[r2SCAN+rVV10] BN (boron nitride) (Fmm2, no. 42): calculated Eg^dir = 5.149 eV; vs lab value: BN (hexagonal layered, P63/mmc): smallest direct gap 6.36 eV (film, 300 K, photocurrent excitation spectroscopy)
[DFT (PBEsol)] Ca4SeO3 (Pm-3m): transverse sound velocity vt of the polycrystalline aggregate = 4.072 km/s, Debye temperature (elastic) = 519.9 K
[DFT (r2SCAN)] Ag1 Al3 (Pm-3m, no. 221): density of states within about 0.2 eV of the Fermi energy = 0.323 states/eV per atom
[DFT (PBEsol)] ordered Ga0.5Al0.5P (P-4m2, no. 115), -2% biaxial strain in the (001) plane: volume = 19.8 Å^3/atom